DFT results

Task: estimate the r²SCAN+SOC result for BaAgCu2 (R-3m).
Answer: volume per atom 23.4 Å^3/atom

Q: What does DFT (r2SCAN) give for Nb2C (Pnma)?
A: The volume per atom is 14.1 Å^3/atom.

Task: estimate the DFT (PBEsol) result for Mg2Hg2S3Se (C2/m).
Answer: volume per atom 19.7 Å^3/atom

Task: estimate the rev-vdW-DF2 result for tin monosulfide (P21/m) (-2% biaxial strain in the (001) plane).
Answer: volume per atom 23.6 Å^3/atom
As measured, unstrained SnS (Pnma) has a volume of 24.31 Å³/atom (diffraction).

Q: What does hybrid DFT (HSE06) give for MgHgTe2 (Pmn21)?
A: The volume per atom is 34.5 Å^3/atom.

Q: What does r²SCAN+rVV10 give for Cd4SSe3 (Pmm2)?
A: The volume per atom is 27.5 Å^3/atom.

Q: What does DFT (PBEsol) give for HfTiSi2O8 (P3)?
A: The volume per atom is 21.5 Å^3/atom.

Task: estimate the DFT (r2SCAN) result for NbW2Al6 (C222).
Answer: volume per atom 15.7 Å^3/atom

Task: estimate the PET-OMat-S+D3(BJ) (machine-learned potential) result for C13H12N2O2 (P-1).
Answer: volume per atom 9.5 Å^3/atom
In experiments on C13H12N2O2 (P-1), the volume is 10.06 Å³/atom (298 K, diffraction).

Task: estimate the SCAN result for ilmenite-type CuVO3 (R-3).
Answer: volume per atom 9.8 Å^3/atom

Q: What does DFT (r2SCAN) give for Sn2SiGe5C2 (Cm)?
A: The volume per atom is 19.6 Å^3/atom.

Q: What does HISS give for Nb3Ag2 (P63/mmc)?
A: The volume per atom is 20.4 Å^3/atom.

Q: What does hybrid DFT (HSE06) give for La3TiO4Cl5 (Pnma)?
A: The volume per atom is 19.4 Å^3/atom.

Q: What does DFT (PBEsol) give for Sb2Ga3As5 (Imm2)?
A: The volume per atom is 26.5 Å^3/atom.

Q: What does PET-OMat-S+D3(BJ) (machine-learned potential) give for Sc4In3N7 (I4/mmm) (I4/mmm order with 57% unlike pairs)?
A: The volume per atom is 11.9 Å^3/atom.

Task: estimate the DFT (r2SCAN) result for InAlTe3 (Pm-3m).
Answer: volume per atom 31.3 Å^3/atom

Q: What does PET-OMat-S (machine-learned potential) give for Ru2IrCo3Ni2 (Pmmm) (+0.75% biaxial strain in the (001) plane)?
A: The volume per atom is 12.2 Å^3/atom.

Task: estimate the TM result for LaCdGa2Al4 (P4/mmm).
Answer: volume per atom 20.1 Å^3/atom

Task: estimate the DFT (PBEsol) result for CdPb4S5 (I4/mmm) (-2% uniaxial strain along [100]).
Answer: volume per atom 24.5 Å^3/atom

Task: estimate the vdW-DF-cx result for HfTa3N4 (C2/m).
Answer: volume per atom 11.0 Å^3/atom

Q: What does GFN1-xTB (tight binding) give for GaAl3P4 (Pmm2) (-0.75% biaxial strain in the (100) plane)?
A: The volume per atom is 21.5 Å^3/atom.

Q: What does SevenNet-0 (machine-learned potential) give for Pd5AgSe (P4/mmm)?
A: The volume per atom is 16.6 Å^3/atom.

Task: estimate the rVV10 result for C3H6N8 (P-1) (at 1.5 GPa).
Answer: volume per atom 8.0 Å^3/atom
As measured, C3H6N8 (P-1) at ambient pressure has a volume of 8.57 Å³/atom (150 K, diffraction).

Q: What does MACE-MPA-0 (machine-learned potential) give for MgCo2B2 (I4/mmm)?
A: The volume per atom is 9.7 Å^3/atom.

Task: estimate the HSE06+D3 result for C4H5N3O2 (P1) (-1.5% uniaxial strain along [100]).
Answer: volume per atom 9.6 Å^3/atom
Experimentally, unstrained C4H5N3O2 (P1) has a volume of 9.69 Å³/atom (105 K, diffraction).

Q: What does PET-OMat-S (machine-learned potential) give for CaAg6Ge2 (P4/mmm)?
A: The volume per atom is 19.7 Å^3/atom.

Task: estimate the BEEF-vdW result for Ni3Sn2Sb (Cmcm).
Answer: volume per atom 17.8 Å^3/atom

Q: What does optB88-vdW give for TiSnTaS6 (P3m1) (+1% uniaxial strain along [11-20])?
A: The volume per atom is 21.0 Å^3/atom.

Task: estimate the MACE-MPA-0+D3(BJ) (machine-learned potential) result for SrMgBi4O8 (Cm).
Answer: volume per atom 17.3 Å^3/atom

Q: What does HSE12s give for CaYLi2Sn2 (P-3m1)?
A: The volume per atom is 24.5 Å^3/atom.

Q: What does DFT (PBEsol) give for V3Fe2 (C2/m)?
A: The volume per atom is 11.6 Å^3/atom.

Q: What does DFT (r2SCAN) give for RbAlBiH (R3m)?
A: The volume per atom is 29.1 Å^3/atom.